SnZrBa2O6 (space group Fm-3m, no. 225) was studied in HSE06, where its theoretical minimum direct band gap equals 5.992 eV. As measured, BaZr0.5Sn0.5O3 (alloy, Pm-3m) has a band gap of 4.2 eV (UV-vis diffuse reflectance at room temperature).
Within HSE06, Ga5In2N7 (space group R3m, no. 160) is found to have a theoretical minimum direct band gap of 1.367 eV and a harmonic mean of the directional hole effective masses of 0.553 m0.